How well do first-principles methods describe Rb2HfF6 (P-3m1)?

### Volume
| source | value | notes |
|---|---|---|
| PET-MAD-S 1.6 (machine-learned potential) | 17 Å³/atom | calculated |
| r2SCAN-L | 16.79 Å³/atom | calculated |
| PBE0 | 18.1 Å³/atom | calculated |
| DFT-r2SCAN | 17.12 Å³/atom | calculated |
| r2SCAN+rVV10 | 16.52 Å³/atom | calculated |
| DFT-PBEsol | 17.17 Å³/atom | calculated |
| vdW-DF-C09 | 16.23 Å³/atom | calculated |
| DFT-HSE06 | 18.11 Å³/atom | calculated |
| DFT-PBE | 18.37 Å³/atom | calculated |
| PET-OMat-S (machine-learned potential) | 18.39 Å³/atom | calculated |
| RPBE | 20.1 Å³/atom | calculated |
| experiment | 17.43 Å³/atom | diffraction |

### Lattice constant a
| source | value | notes |
|---|---|---|
| DFT-r2SCAN | 6.084 Å | calculated |
| DFT-PBEsol | 6.079 Å | calculated |
| DFT-PBE | 6.22 Å | calculated |
| experiment | 6.14 Å | hexagonal, powder, X-ray diffraction card |
| experiment | 6.134 Å | diffraction |

### Lattice constant c
| source | value | notes |
|---|---|---|
| DFT-PBE | 4.935 Å | calculated |
| DFT-r2SCAN | 4.756 Å | calculated |
| DFT-PBEsol | 4.781 Å | calculated |
| experiment | 4.815 Å | diffraction |